[r²SCAN+D4] In₃GaAlN₅ (space group R3m), (101̄0)-plane biaxial strain: -3%: calculated smallest direct gap = 0.603 eV
[rVV10] Sn₃S₂Se₂Te₂ (space group P3m1): formation energy from the elements = -0.2 eV atom⁻¹
[r²SCAN] Ca₂HgF₆ (space group Immm), (001)-plane biaxial strain: +2.4%: lattice parameter a = 3.959 Å, cell parameter along the b axis = 5.618 Å, c-axis lattice parameter = 11.37 Å, calculated density = 5.187 g/cm3, ⟨d_NN⟩ = 2.356 Å, d_min(F–first shell) = 2.348 Å
[optB88-vdW] YNbO₄ (space group I4₁/amd): average volume per atom = 15 A^3/atom; vs observed: YNbO4 (C2/c): volume = 12.22 Å³/atom (diffraction)
[GGA-PBEsol] CdNiC₂O₆ (space group R3̄), (0001)-plane biaxial strain: +1% (remark: without LO-TO splitting): highest-frequency Γ mode without LO–TO splitting = 1393 cm⁻¹
[r²SCAN] CuAl₂ (space group P2/m): mean density of states in a window of roughly ±0.2 eV centred on E_F = 0.271 states/eV per atom, ħω_p (directional average) = 8.096 eV, product of resistivity and electron mean free path, averaged over directions = 8.812 10⁻¹⁶ Ω m²
[r²SCAN+D3(BJ)] In₃GaSe₃S (space group R3m), at p = 2 GPa (remark: without LO-TO splitting): highest-frequency Γ mode without LO–TO splitting = 288 cm⁻¹
[r²SCAN+D4] K3AgCl4 (space group Cmmm) (remark: without LO-TO splitting): highest-frequency Γ mode without LO–TO splitting = 201 cm⁻¹
[r²SCAN] In₂TaNbO₈ (space group P2), under biaxial strain of +1.5% in the (010) plane, other dimensions fixed: calculated smallest direct gap = 3.917 eV
[r²SCAN+D3(BJ)] K₆PbGeSe₆ (space group Cm) (remark: doubtful: it includes the strain energy of another functional's geometry): formation energy from the elements = -1.1 eV atom⁻¹
[r²SCAN+rVV10] Mn₂AlGe (space group I4mm), uniaxially strained by +2% along [110], zero transverse strain: mean Fermi velocity ⟨v_F⟩ = 2.047 10⁵ m/s, E_strain = 4.904 meV/atom, σ (uniaxial, tension positive) = 5.861 GPa
[HSE] Ti2W3 (space group R-3m), +1% biaxial strain in the (0001) plane: average volume per atom = 16 A^3/atom